Computed values

formula & symmetry & expt. & functional & bulk modulus B$_0$ [GPa] \\
\hline
NiAgCu$_3$ & No. 160 & - & PET-OMat-S (machine-learned potential) & 138 \\
Al4NP3 & R3m & - & DFT-PBEsol & 98 \\
HgZn$_2$S$_2$Se & No. 160 & - & Stillinger-Weber (force field) & 77 \\
Sc$_4$PtNi$_2$Au & No. 166 & - & SevenNet-0 (machine-learned potential) & 116 \\
Sc$_6$As$_2$PSb$_3$ & No. 12 & - & DFT-PBEsol & 84 \\
B1 indium nitride & - & bulk modulus = 170 GPa & SevenNet-0 (machine-learned potential) & 164 \\
Ba$_4$Ni$_4$SiGe$_7$ & No. 8 & - & PET-OMat-S (machine-learned potential) & 63 \\
CoPt$_2$Ni$_2$ & No. 160 & - & EAM (force field) & 188 \\